Q: What does LAK give for orthorhombic Ti2MoAl3 intermetallic (Cmmm)?
A: The D(E) averaged from about 0.2 eV below to about 0.2 eV above EF is 0.657 states/eV per atom.

As measured, unstrained Si (Fd-3m) has a volume of 20.02 Å³/atom (300 K, diffraction).
Q: What does AM05 give for simple cubic Si ((001)-plane biaxial strain: +2.25%) (remark: doubtful: the k-mesh, or the interpolation on it, may be too coarse)?
A: The volume is 16.4 Å^3/atom.